First-principles data

Crystal  Space group  System  measured  Method  Calculated bandgap [eV]
BrCl2ISr2  R3m  -  -  DFT (PBE)  4.24
Cl12Cs4GeTi  R-3m  under 8 GPa  -  HSE03  3.13
Ba3Mn2N6Sr3  P-6  +4.5% isotropic strain within the (0001) plane  -  DFT (PBEsol)  0.00
Al2N4ScY  Pmm2  biaxially strained by -3% in the (001) plane, cell otherwise fixed  -  DFT (PBE)  0.64
Ge4WZr  P2  +0.5% isotropic strain within the (001) plane  -  DFT (PBE)  0.00
Ba2BiO6Ta  P4/mmm  under 8 GPa  Ba2BiO6Ta (R-3): band gap 3.2 eV (film, 40 nm, optical absorption)  DFT-LDA  0.00
carbon (C)  -  atomically thin sheet, +3% in-plane biaxial strain  -  DFT (PBEsol)  0.00
MoSe4W  P-6m2  -  Mo0.5W0.5Se2 (monolayer, P63/mmc): optical gap 1.57 eV (monolayer, 300 K, photoluminescence)  PBE0@PBE  1.86